{"formula": "Co0.25Ni0.75Si", "sg": "P213", "case": "random alloy", "xc": "r2SCAN", "volume [Å³ per atom]": 10.9}
{"formula": "hexagonal Ta3SiC2", "sg": "P6_3/mmc, No. 194", "case": "(0001) facet, outermost layer a half layer of Si, subsurface Ta", "xc": "r2SCAN", "tensile surface stress averaged over directions [N/m]": 3.9}
{"formula": "CaNixFe1−xSi2O6 (x = 0.25)", "sg": "C2/c, No. 15", "case": "statistically disordered mixed crystal", "xc": "HSE06", "theoretical band gap [eV]": 3.52}
{"formula": "BaLu2O4", "sg": "Pnma", "xc": "r2SCAN", "volume [Å³ per atom]": 14.8}
{"formula": "orthorhombic BaZnCl4", "sg": "Pbcn, No. 60", "case": "(010) facet, outermost layer 2 Cl, subsurface Ba", "xc": "r2SCAN+rVV10", "outer atoms move out from slab middle (Cl) [Å]": 0.03}
{"formula": "trigonal Sb2Br9", "sg": "P-3m1, No. 164", "xc": "r2SCAN+rVV10", "exfoliation energy [meV/Å²]": 7.1, "exfoliation energy [meV/atom]": 31, "layer states at Fermi level [per eV per atom]": 0.20, "layer work function [eV]": 7.12, "layer thickness between outermost nuclei [Å]": 6.05}
{"formula": "orthorhombic strontium tetraborate", "sg": "Pmn2_1, No. 31", "xc": "r2SCAN", "nearest neighbours (B–O) [Å]": 1.42, "nearest neighbours (Sr–O) [Å]": 2.55}
{"formula": "BaSrNi4Ge2", "sg": "P-6m2", "case": "(10-10) surface, ending in half a plane of BaNi2 over SrNi2 and, on the other side, ending in half a plane of BaNi2 over 2 Ge", "xc": "r2SCAN", "mean surface energy [J/m²]": 1.28, "mean tensile surface stress averaged over directions [N/m]": 0.7}
{"formula": "wurtz-stannite Cu2CdSiSe4", "case": "Li on the Cd site (Li_Cd), under the most favorable growth conditions for the defect", "xc": "r2SCAN with HSE06 band edges", "formation energy with Fermi level at valence band top (charge 0) [eV]": 0.71, "formation energy with Fermi level at valence band top (charge -1) [eV]": 0.78}
{"formula": "orthorhombic yttrium oxytungstate", "sg": "P2_12_12_1, No. 19", "case": "C on the O site (C_O), Wyckoff position 4a at (0.18, 0.64, 0.82), chemical potentials most favourable to the defect", "xc": "r2SCAN with HSE06 band edges", "remark": "further charges may be stable", "formation energy with Fermi level at valence band top (charge -2) [eV]": 11.06}
{"formula": "CuPt-ordered GaAs0.5P0.5", "case": "antisite As on the Ga sublattice (As_Ga), Wyckoff position 3a at (0, 0, 0), chemical potentials most favourable to the defect", "xc": "r2SCAN with HSE06 band edges", "formation energy with Fermi level at valence band top (charge -4) [eV]": 10.13}
{"formula": "Si", "case": "Hf migration by the interstitial mechanism, diamond-cubic, charge 0, unpaired electrons: 2", "xc": "HSE06", "remark": "If the spin changes on the way, to 0 unpaired electrons, the barrier in HSE06 could be as low as 2.17 eV", "migration barrier (in all three dimensions) [eV]": 2.31}
{"formula": "tetragonal ordered Hf0.875Zr0.125O2", "sg": "I-4m2, No. 119", "case": "(101) facet, outermost layer 2 O, subsurface 2 O and 4 Hf, from the bulk band edges", "xc": "HSE06", "electron affinity [eV]": 2.02}
{"formula": "rhombohedral Ti2FeNiSb2", "sg": "R3m, No. 160", "case": "(10-11) facet, outermost layer Ti, subsurface Sb and Fe, from the bulk band edges", "xc": "HSE06", "ionization potential [eV]": 4.08}
{"formula": "triclinic disodium calcium diphosphate", "sg": "P-1, No. 2", "case": "(011) facet, outermost layer Ca, subsurface 2 O, from the bulk band edges", "xc": "HSE06", "electron affinity [eV]": -0.35}
{"formula": "trigonal GdAl2Si2", "sg": "P-3m1, No. 164", "xc": "r2SCAN", "volume [Å³ per atom]": 20.3, "measured": "volume = 20.26 Å³/atom (diffraction)"}